DFT results

rev-vdW-DF2 run on tetragonal CoAgAl (space group No. 107), -0.8% uniaxial strain parallel to [001] (remark: doubtful) finished: electronic density of states near the Fermi level (within about 0.2 eV) = 0.465 states/eV per atom
PBEsol run on vanadium dioxide(B), -2% uniaxial strain parallel to [100] finished: cell volume per atom = 11.0 Å^3/atom; vs measured: unstrained VO2 (C2/m): volume 11.42 Å³/atom (diffraction)